Simulation summary

[r2SCAN meta-GGA] ordered AlAs0.5Sb0.5 (Pmn21) (remark: without LO-TO splitting): highest Γ-point phonon frequency = 357 cm-1
[SevenNet-l3i5 (machine-learned potential)] BaCoGe2Rh (I-4m2): G_H = 26.85 GPa, Young's modulus (Voigt–Reuss–Hill average) = 69.74 GPa, elastic stiffness coefficient c11 = 109.7 GPa, elastic stiffness coefficient c12 = 37.53 GPa, elastic stiffness coefficient c13 = 44.06 GPa, elastic stiffness coefficient c33 = 64.29 GPa
[PET-OMat-S (machine-learned potential)] Ga7N2P2As3 (R3m), -0.75% biaxial strain in the (0001) plane: lowest optical phonon frequency at Γ (imaginary shown as negative) = 36.47 cm-1
[DFT (PBEsol)] Al4PAs3 (Pmm2), -1.5% uniaxial strain along [001] (remark: without LO-TO splitting): highest Γ-point phonon frequency = 416 cm-1
[HISS] MgRh5 (R32): mean atomic volume = 13.7 Å^3/atom
[r2SCAN meta-GGA] CTa2Zr (Cmmm): enthalpy of formation = -0.51 eV/atom
[r2SCAN meta-GGA] Al3Ga2InSb6 (Pmm2) (remark: without LO-TO splitting): highest Γ-point phonon frequency = 328 cm-1
[HSE06+D3(BJ)] LuH2Cl (R-3m) (remark: without LO-TO splitting): highest Γ-point phonon frequency = 1411 cm-1
[PET-OMat-S (machine-learned potential)] MoNTi (P31m): G_H = 123.2 GPa, Young's modulus (Voigt–Reuss–Hill average) = 316.6 GPa, elastic stiffness coefficient c11 = 415.4 GPa, elastic stiffness coefficient c12 = 135.6 GPa, elastic stiffness coefficient c13 = 179.8 GPa, elastic stiffness coefficient c33 = 385.8 GPa
[vdW-DF2] SrGa2 (strontium digallide) (I41/amd): mean atomic volume = 28.1 Å^3/atom
[vdW-DF-cx] Ag3BiO6Tl2 (C2/m), (100) plane strained biaxially by -0.8%: mean atomic volume = 17.3 Å^3/atom
[DFT (PBEsol)] AgAlSe2 (silver aluminum selenide) (P-4m2): mean atomic volume = 24.1 Å^3/atom; vs expt.: AgAlSe2 (I-42d): volume = 23.83 Å³/atom (diffraction)
[HSE06 hybrid DFT] MoSi2-type HfPd2: mean atomic volume = 16.9 Å^3/atom
[HSE12s+SOC] Cu3La6Ni (Amm2), -0.5% strain applied along the [010] axis: mean atomic volume = 27.6 Å^3/atom
[r2SCAN meta-GGA] SnSi3 (P-3m1), at 4.5 GPa: lowest optical phonon frequency at Γ (imaginary shown as negative) = 48.42 cm-1, isotropic average of the lattice thermal conductivity tensor at 300 K = 50.13 W/mK, κ_ph(300 K) perpendicular to the c axis = 58.61 W/mK, κ_L,c(300 K) = 33.16 W/mK, isotropic average of the lattice thermal conductivity tensor at 300 K in the absence of isotopic disorder = 55.99 W/mK
[PBEsol+SOC] LaMnGe (P4/nmm): density of states within about 0.2 eV of the Fermi energy = 0.815 states/eV per atom, maximum local spin moment = 1.996 μ_B, maximum magnitude of the site-projected orbital moment = 0.015 μ_B; vs expt.: ordered moment = 3.58 μB (for Mn, 2 K, neutron powder diffraction)
[r²SCAN+rVV10] Cr2Mn (Cmcm), (010) plane strained biaxially by -0.8%: density of states within about 0.2 eV of the Fermi energy = 1.065 states/eV per atom, E_strained − E_unstrained = 2.216 meV/atom, ⟨σ_∥⟩ (tension positive) = -4.181 GPa
[DFT (PBEsol)] ZnMoO4 (zinc molybdate) (P2/c), (100) plane strained biaxially by -1.5%: mean atomic volume = 10.7 Å^3/atom; vs expt.: unstrained ZnMoO4 (P-1): volume = 14.27 Å³/atom (diffraction)
[SevenNet-l3i5+D3(BJ) (machine-learned potential)] Al4NP3 (P-4m2) (remark: without LO-TO splitting): highest Γ-point phonon frequency = 503 cm-1
[DFT (PBEsol)] CdHf5 (P4/mmm), +2% [100] uniaxial strain, lateral dimensions fixed: density of states within about 0.2 eV of the Fermi energy = 1.179 states/eV per atom, E_strained − E_unstrained = 4.501 meV/atom, uniaxial stress (+ tensile, − compressive) = 3.250 GPa
[HSE06 hybrid DFT] Ag2Cu2Se4Ti (I-42m): enthalpy of formation = -0.63 eV/atom
[HISS] Ca2PtSn (P4/mmm): calculated E_gap = 0.00 eV
[r2SCAN meta-GGA] IrZr2 (I4/mcm) (remark: without LO-TO splitting): highest Γ-point phonon frequency = 202 cm-1
[LAK] PbZrO3 (lead zirconate) (R-3c), lattice parameters set to BaZrO3 values: calculated smallest direct gap = 3.336 eV
[PET-OMAD-S (machine-learned potential)] ordered Rb0.5Li0.5GaS2 (I-4), (100) plane strained biaxially by +2%: lowest optical phonon frequency at Γ (imaginary shown as negative) = 50.20 cm-1
[optB88-vdW] Au3SeTaTe3 (R3m): lowest optical phonon frequency at Γ (imaginary shown as negative) = 26.33 cm-1
[DFT (PBEsol)] AlCu3Ni2 (P3m1): enthalpy of formation = -0.05 eV/atom
[HSE06 hybrid DFT] AgAu5 (P-62m), [0001], [11-20] shear strain component = +2.25%: calculated E_gap = 0.00 eV
[HSEsol] AgAlTe2 (silver aluminum telluride) (Pmn21): calculated E_gap = 0.56 eV; vs expt.: AgAlTe2 (chalcopyrite, I-42d): band gap = 2.27 eV (direct)
[r2SCAN meta-GGA] CdMgO3Zn (P3m1), under an applied pressure of 15 GPa: lattice parameter a = 3.185 angstrom, c = 8.194 angstrom, volumetric mass density = 5.770 g/cm^3, average nearest-neighbor distance ⟨d_NN⟩ = 1.938 angstrom, shortest Cd nearest-neighbour distance = 2.118 angstrom, maximum first-shell bond length around cadmium = 2.126 angstrom
[r2SCAN meta-GGA] Ag2SnZn (I-4m2) (remark: doubtful): ρ × λ parallel to the c axis = 9.504 10⁻¹⁶ Ω m²
[r2SCAN meta-GGA] CsRb3AuBr3 (Amm2): average electron effective mass = 0.63 m0